monoclinic Ca2Hg3Cu2 (space group C2/m, monoclinic) was studied in PET-OMat-S (machine-learned potential), where its lowest zone-center optical phonon frequency (negative if imaginary) equals 38.24 cm^-1. Zr3Co2Cu3 (space group P-62m) (-2.25% uniaxial strain along [0001]) was studied in r2SCAN meta-GGA, where its average DOS within approximately ±0.2 eV of the Fermi level equals 0.783 states/eV per atom, its strain energy per atom equals 2.228 meV/atom and its uniaxial stress (tension positive) equals -2.467 GPa. Within DFT (PBEsol), orthorhombic Nb4Mo2Si3Ge (space group Amm2, orthorhombic) is found to have a volume of 15.3 Å³ per atom. Within HSE06 hybrid DFT, rhombohedral MnTiCl6 (space group R-3, rhombohedral) is found to have a computed band gap of 2.82 eV. Within DFT (PBEsol), monoclinic Sc2FeC2 (space group C2/m, monoclinic) is found to have an E_form of -0.45 eV/atom. W2Rh2CoAl5 (space group P-1) (P-1 order) was studied in optPBE-vdW (remark: doubtful: it includes the strain energy of another functional's geometry), where its energy relative to the C2/m ordering equals -1.009 meV/atom. Within evGW0@PBEsol, tetragonal cadmium silicon diphosphide (space group I-42d, tetragonal) (uniaxial [110] strain of -1.6%) is found to have a computed band gap of 1.96 eV. When unstrained CdSiP2 (chalcopyrite, I-42d) is measured, the band gap is 2.2 eV (298 K). Within DFT (PBEsol), orthorhombic CoIrPt4 (space group Cmmm, orthorhombic) is found to have a ρ of 20.09 g/cm³, a mean nearest-neighbour distance of 2.666 Å, a lattice constant a of 3.832 Å, a lattice constant b of 11.60 Å, a lattice parameter c of 3.836 Å and a mean Ir-site bond distance (CN = 12) of 2.683 Å. H4MnO2Cl2 (space group C2/m) (+3% uniaxial strain along [001]) was studied in DFT-LDA (remark: not the ground state), where its net magnetization equals 0.56 μB/atom. BaPbScTiO6 (space group F-43m) was studied in r2SCAN meta-GGA (remark: doubtful), where its average DOS within approximately ±0.2 eV of the Fermi level equals 0.412 states/eV per atom. Within HSE06 hybrid DFT, rhombohedral SrLa2HfO6 (space group R-3, rhombohedral) is found to have a computed minimum direct band gap of 5.863 eV, a Voigt–Reuss–Hill shear modulus of 55.54 GPa, a VRH-averaged elastic modulus E of 140.8 GPa, an elastic stiffness c11 of 219.2 GPa, an elastic stiffness c12 of 95.82 GPa and an elastic stiffness c13 of 39.26 GPa. CdSnCu2O4 (space group Pmm2) was studied in DFT (PBEsol), where its average DOS within approximately ±0.2 eV of the Fermi level equals 0.345 states/eV per atom, its spin polarization ratio near the Fermi energy equals -1.36 % and its maximum site-projected spin moment equals 0.424 Bohr magnetons. Within DFT (PBEsol), tetragonal LaIr2Ga2 (space group I4/mmm, tetragonal) (remark: without LO-TO splitting) is found to have a highest Γ-point phonon frequency of 250 cm^-1. Within MACE-MPA-0 (machine-learned potential), Ba2CuAsBi (space group Cmc21) is found to have a volume of 34.7 Å³ per atom. Within PET-OMat-S (machine-learned potential), trigonal V2W4C3N3 (space group P3m1, trigonal) is found to have an E_form of -0.42 eV/atom. Within r2SCAN meta-GGA, tetragonal SrCuSeF (space group P4/nmm, tetragonal) ((001)-plane biaxial strain: +0.75%) is found to have a lattice constant a of 4.084 Å, a lattice parameter c of 8.773 Å, a ρ of 5.653 g/cm³, a mean nearest-neighbour distance of 2.501 Å, a minimum distance from Cu to its nearest neighbors of 2.518 Å and a distance from copper to the furthest atom in its first coordination sphere of 2.518 Å. Experiment gives unstrained SrCuSeF (P4/nmm) a = 4.063, c = 8.842 Å (diffraction). Within DFT (PBEsol), rhombohedral InGa3BP5 (space group R3m, rhombohedral) (-2.25% equibiaxial strain in (11-20), other strain components zero) is found to have a strain energy per atom of 14.33 meV/atom and an average of the two in-plane principal stresses (tension taken as positive) of -5.460 GPa. Within rev-vdW-DF2, monoclinic stannous sulfide (space group P2_1/m, monoclinic) is found to have a Voigt–Reuss–Hill shear modulus of 21.71 GPa, a VRH-averaged elastic modulus E of 54.16 GPa and a Poisson's ratio νH in the Hill approximation of 0.247. Experiment gives SnS (Pnma) a shear modulus of 23.1 GPa (at room temperature, from the speeds of sound, on a sintered polycrystal), a Young's modulus of 39.6 GPa (ultrasonic pulse echo) and a Poisson's ratio of 0.251 (polycrystal, 97% dense, ultrasonic longitudinal and transverse speeds). tetragonal Co2AgNi (space group P4/mmm, tetragonal) was studied in DFT (PBEsol), where its average DOS within approximately ±0.2 eV of the Fermi level equals 1.389 states/eV per atom, its spin polarization ratio near the Fermi energy equals -78.58 %, its Voigt–Reuss–Hill shear modulus equals 81.24 GPa, its VRH-averaged elastic modulus E equals 213.3 GPa, its elastic stiffness c11 equals 255.8 GPa and its elastic stiffness c12 equals 177.6 GPa. rhombohedral CsRb3Gd4Se8 (space group R-3m, rhombohedral) was studied in HSE06 hybrid DFT, where its volume equals 32.0 Å³ per atom. monoclinic Zr2Ni2Cu (space group C2/c, monoclinic) was studied in EAM (force field) (remark: without LO-TO splitting), where its highest Γ-point phonon frequency equals 302 cm^-1. rock-salt tantalum(IV) carbide (space group Fm-3m, cubic) was studied in DFT (PBEsol), where its average DOS within approximately ±0.2 eV of the Fermi level equals 0.309 states/eV per atom and its avg. Fermi velocity vF equals 9.583 10⁵ m/s. Within SCAN, KTcBr6 (space group R-3) (remark: doubtful: a missing or small moment may come from starting with too little spin, or none) is found to have an average DOS within approximately ±0.2 eV of the Fermi level of 1.353 states/eV per atom. D022 TaPd3 (space group I4/mmm) (+2.4% uniaxial strain along [100]) was studied in r2SCAN meta-GGA, where its computed band gap equals 0.00 eV. cubic Li2BeSn (space group F-43m, cubic) was studied in DFT (PBEsol), where its ρ equals 4.021 g/cm³, its mean nearest-neighbour distance equals 2.668 Å, its lattice constant a equals 6.162 Å and its mean Be-site bond distance (CN = 8) equals 2.668 Å. ZnFeCr3AlSe8 (space group R3m) was studied in DFT (PBEsol) (remark: not the ground state), where its volume equals 20.2 Å³ per atom. Within PET-MAD-S 1.6 (machine-learned potential), orthorhombic Ge4SPoTe2 (space group Fmm2, orthorhombic) is found to have a volume of 27.3 Å³ per atom. Within DFT (PBEsol), tetragonal Ru2Ir9Co (space group P4/mmm, tetragonal) ((100)-plane biaxial strain: -1%) (remark: doubtful) is found to have a net magnetization of 0.04 μB/atom. monoclinic iron monostannide (space group C2/m, monoclinic) (AFM, alternating (010) planes) was studied in BEEF-vdW (remark: doubtful: it includes the strain energy of another functional's geometry), where its E − EFM (reference started ferromagnetic) equals 64.56 meV per Fe atom. Within r2SCAN meta-GGA, Y2O2Te (space group I4/mmm) (-1% biaxial strain in the (110) plane) is found to have an orientationally averaged effective hole mass (harmonic average) of 0.436 mₑ, a strain energy per atom of 2.165 meV/atom and an average of the two in-plane principal stresses (tension taken as positive) of -1.838 GPa. Within revTPSS, trigonal Fe2Mn3Pt (space group P-3m1, trigonal) is found to have a net magnetization of 1.84 μB/atom. Within PBEsol+SOC, monoclinic HfVS3Se (space group Pm, monoclinic) is found to have a net magnetization of 0.17 μB/atom.